Computed values

At the r2SCAN+D4 level, V(Li)[0] in tetragonal antiperovskite Li2HOCl (40 atoms per supercell) shows a total spin magnetic moment of the cell of 1 μ_B and a highest spin moment of any atom of 0.237 μ_B.

At the HSE06 level, Al(B) in Sr2BN2F (space group Pnma) (with 25% aluminum) shows a lattice parameter a of 9.789 Å, a cell length b of 3.923 Å, a c of 10.70 Å, a ⟨d⟩ from the doped site to its 2 NNs of 1.716 Å and a change in average atomic volume of 4.148 %.

At the LDA+U level, CuO (space group P4_2/mmc) (remark: doubtful: a missing or small moment may come from starting with too little spin, or none) shows a DOS within ~0.4 eV of E_F of 0.523 states/eV per atom.

At the LDA level, the (110) surface of Ga2IrCr (space group Fm-3m) (4.3 Å thick film) shows a net magnetic moment μ of 0.98 Bohr magnetons per atom.

At the r2SCAN level, CoCrNb2 (space group P4/mmm) shows a ν (Hill average) of 0.373, a speed of sound (longitudinal, polycrystalline) of 5.900 km/s, a shear sound speed (polycrystalline) of 2.651 km/s and a Debye temperature from elastic wave velocities of 366.3 K.

At the HSE06 level, Sn(In) in Ga3InZn4Ca2 (space group P-4m2) (substituted fraction x = 1/4) (remark: doubtful) shows an energy of substitution of 0.03 eV.

According to r2SCAN+D3(BJ), vanadium on the Si site in SiS2 (space group P2_1/c) (substituted fraction x = 1/12) has a lattice parameter a of 6.241 Å, a cell length b of 7.726 Å, a c of 5.904 Å, a ⟨d⟩ from the doped site to its 4 NNs of 2.213 Å and a change in average atomic volume of 0.357 %.

At the PBEsol level, the (100) surface of AlGa2NP2 (space group I-4m2) (5.5 Å thick film) shows an electron affinity χ of 4.86 eV.

According to PBEsol, AuSrAs (space group I4_1md) has a DOS within ~0.2 eV of E_F of 0.291 states/eV per atom.

At the r2SCAN+D4 level, the (010) surface of Al3BNP3 (space group Cm) (7.0 Å thick film) shows an ionization potential of 5.57 eV.

According to LDA, A15 AuTi3 has a DOS within ~0.4 eV of E_F of 1.102 states/eV per atom.

At the r2SCAN level, the (110) surface of Sc3ZrPd2 (space group P4/mmm) (9.3 Å film) shows a vacuum work function of 3.45 eV.

According to HSE06, MoSrF6 (space group R-3) has a highest spin moment of any atom of 1.733 μ_B.

According to optB88-vdW, Zr(La) (next to 4 Al and 4 Mg) in Al2La3Mg (space group P-3m1) (substituted fraction x = 1/18) (remark: doubtful: it includes the strain energy of another functional's geometry) has an energy of substitution of 0.48 eV.

According to HSE06, CoRuTi2Si2 (space group Pmn2_1) has a calculated bandgap energy of 0.00 eV.

At the r2SCAN level, the (010) surface of CdCu2GeS3Se (space group Cm) (7.8 Å thick film) shows an electron affinity χ of 4.17 eV.

According to SevenNet-l3i5 (machine-learned potential), Ni5Cr (space group P4/mmm) has a K_0 of 220 GPa.

At the HSE06 level, Zn3Nb (space group P-6m2) shows a calculated bandgap energy of 0.00 eV.

At the HSE06 level, V(As)[0] (site 3 of 7) in Al4Ga4As7Sb (space group Cm) (32 atoms per supercell) shows a calculated largest gap near E_F of 0.220 eV and a calculated energy gap between occupied and unoccupied states of 0.000 eV.

According to WC, WVO5 (space group C2/c) has a calculated bandgap energy of 0.00 eV.

According to PBEsol, a neutral Sc vacancy in Sc3Zr5N8 (space group R-3m) (32-atom cell, from the pure elements) has a formation enthalpy of 4.55 eV.

At the HSE06 level, a slab model of the (110) surface of Ag2RhSr4 (approximately 13 Å thick, indexed in the ordered unit cell, with Ba on the outermost Sr sites) shows a vacuum work function of 2.34 eV.

According to LDA, ZnNi4Ca2P3 (space group P-4m2) has a DOS within ~0.4 eV of E_F of 0.540 states/eV per atom.

At the r2SCAN level, the (100) surface of PtSrGe3 (space group I4mm) (9.0 Å thick film) shows a mean nearest-neighbor separation of 2.642 Å, a z_max − z_min of the slab's atomic positions of 7.074 Å and a shortest interatomic distance d_min of 2.427 Å.

At the SCAN+rVV10 level, Pd substituting for Cd in Ag2CdSiS4 (space group Pmn21) (1 in 4) shows a calculated largest gap near E_F of 1.034 eV and a calculated energy gap between occupied and unoccupied states of 0.262 eV. In the lab, undoped Ag2CdSiS4 (Pmn21) shows a band gap of 2.56 eV (powder, diffuse reflectance).

At the SCAN+rVV10 level, ZrHfBa2F12 (space group C222) (remark: doubtful: it includes the strain energy of another functional's geometry) shows a formation energy from the elements of -4.24 eV per atom.

According to HSE06, the (100) surface of CaSr2BaSb2O (space group I4mm) (9.9 Å thick film) has an electron affinity χ of 1.94 eV.

At the r2SCAN level, the (101) surface of Ti4Ru5Ge (space group P4/mmm) (6.0 Å film) shows a surface energy γ of 2.86 J/m².

According to HSE06, Si(As) (site 1 of 3) in Al5NAs3Sb (space group Cm) (substituted fraction x = 1/18) has a calculated energy gap between occupied and unoccupied states of 0.000 eV.

At the MACE-MPA-0 (machine-learned potential) level, V(Sb)[0] (site 2 of 3) in Pd3CaSr2Sb4 (space group P-4m2) (relative to the pure elements, supercell of 30 atoms) shows a formation enthalpy of 1.19 eV.

At the rev-vdW-DF2 level, W3Cr3B8 (space group P-1) (remark: doubtful: it includes the strain energy of another functional's geometry) shows a formation energy from the elements of -0.34 eV per atom.

At the PBEsol level, Bi(Mg) in MgCs3H5 (space group I4/mcm) (substituted fraction x = 1/4) shows a total spin magnetic moment of the cell of 1.001 μ_B and a highest spin moment of any atom of 0.217 μ_B.